[DFT-PBE] CrMoF6 (Fm-3m): computed band-gap energy = 0.44 eV
[HSEsol] CsAu3S2 (C2): computed band-gap energy = 3.63 eV
[HSE06+D3] Hg3Xe (P63/mmc): computed band-gap energy = 1.70 eV
[DFT-HSE06] monoclinic SiAs: computed band-gap energy = 1.53 eV [observed: band gap = 1.45 eV (powder, diffuse reflectance)]
[r²SCAN+rVV10] CsLaS2 (R3m): computed band-gap energy = 2.96 eV
[DFT-HSE06] KOH (R3m): computed band-gap energy = 5.38 eV
[DD-r²SCANH with spin-orbit coupling] RbNaCu6S4 (Cm): computed band-gap energy = 1.38 eV
[G0W0 with spin-orbit coupling] HgZnF4 (I41/a): computed band-gap energy = 4.88 eV
[DFT-HSE06] K2CoMnF6 (Fm-3m): computed band-gap energy = 4.84 eV
[DFT-HSE06] Ba2Ge (Pnma): computed band-gap energy = 0.34 eV
[DFT-HSE06] Na2MgSnGe4 (I-42d): computed band-gap energy = 0.85 eV
[DFT-r2SCAN] La9Co (P-3m1): computed band-gap energy = 0.00 eV
[DFT-PBE] CsMnCrF6 (F-43m): computed band-gap energy = 1.71 eV
[DFT-r2SCAN] Rb3Cd2F7 (I4/mmm): computed band-gap energy = 4.34 eV
[DFT-HSE06] K4PdSe5 (Pmma): computed band-gap energy = 1.38 eV
[DFT-r2SCAN] Cs2RbAg3 (P-3m1): computed band-gap energy = 1.24 eV